DFT results

formula & symmetry & case & theory & remark & result & experimental value \\
\hline
BaRuTeO₆ & P312 & - & DFT-r2SCAN & the magnetic order is undecided & largest atomic magnetic moment 1.16 μ_B; spontaneous magnetization 0.00 T; energy gain of the FM state over the most stable alternative spin configuration -1 meV per magnetic atom & - \\
ErPt₂In & P6₃/mmc & - & DFT-r2SCAN & - & Er d DOS at EF 0.61 per eV per Er atom & - \\
LiV2O4 & P21 & - & r2SCAN+U & the magnetic order is undecided & largest atomic magnetic moment 1.36 μ_B; spontaneous magnetization 0.48 T; energy gain of the FM state over the most stable alternative spin configuration 0.4 meV per magnetic atom & - \\
AgAlTe2 & I-42d & - & DFT-r2SCAN & - & net spin moment 0.00 μ_B/atom & - \\
Fr2TlLuCl6 & Fm-3m & - & HSEsol & - & net spin moment 0.00 μ_B/atom & - \\
Rb3Co2O5 & Cm & - & r2SCAN+U & - & atomic volume 17.9 A^3/atom & - \\
CdZn2CrTe4 & I222 & - & r2SCAN+rVV10 & - & density 5.58 g cm⁻³; energy relative to the most stable decomposition products 103 meV per atom; crystal binding energy relative to isolated atoms 2.70 eV per atom; D(EF) 0.11 per eV per atom & - \\
LaPdCu & Pnma & - & DFT-r2SCAN & - & net spin moment 0.00 μ_B/atom & - \\
ZrGeTe & P4/nmm & compare: elements & DFT-PBEsol & - & PBEsol band gap 0.00 eV & band gap = 0 eV (tetragonal ZrSiS-type (PbFCl-type), metallic, no gap) \\
TlLu₂Cl₇ & R3 & - & DFT-HSE06 & - & atomic volume 29.4 A^3/atom & - \\
Hf₅CuAu₄ & P4/n & - & DFT-PBE & - & atomic volume 19.2 A^3/atom & - \\
GdLuAu2 & Fm-3m & - & DFT-r2SCAN & - & modulus of rigidity (G) 31 GPa; modulus of elasticity in tension 84 GPa & - \\
CsClO₄ & I4₁/amd & - & PBE0 & - & computed Eg^dir 8.39 eV; density 3.30 g cm⁻³; energy relative to the most stable decomposition products 58 meV per atom & CsClO4 (Pnma): density = 3.327 g/cm³ (298 K) \\
NaLi₅O₃ & Imm2 & - & DFT-r2SCAN & - & formation energy per atom -1.82 eV per atom & - \\
Cs2VF6 & P-3m1 & - & r2SCAN+rVV10 & - & atomic volume 17.5 A^3/atom & - \\
Ca₂Y₂BeN₄ & P4/nmm & - & diffusion Monte Carlo on cohesion (with LDA's fixed nodes, against r2SCAN) & - & DMC correction to E_coh -0.06 eV per atom & - \\
Li₅DyS₄ & R-3m & compare: mixture & PBEsol against the same mixture & - & ΔE vs. competing-phase mixture (PBEsol) 47 meV per atom & - \\
Cs₅AuSn₄ & Cm & - & DFT-HSE06 & - & computed band gap Eg 0.93 eV & - \\
spinel MnFe2O4 & Fd-3m & - & r2SCAN+U & - & density 4.93 g cm⁻³ & density = 5 g/cm³ (spinel, 293 K) \\
MgS & F-43m & - & r2SCANh & - & net spin moment 0.00 μ_B/atom & - \\
NaSb(BO₃)₂ & R-3 & - & DFT-r2SCAN & - & formation energy per atom -2.21 eV per atom & - \\
LuZr2Si2 & P4/mbm & - & DFT-r2SCAN & - & formation energy per atom -0.82 eV per atom & - \\
CsLiZrF₆ & P6₃22 & - & DFT-r2SCAN & - & atomic volume 18.6 A^3/atom & - \\
Tl₂BeSnTe₄ & I-42m & - & DFT-HSE06 & - & atomic volume 31.6 A^3/atom & - \\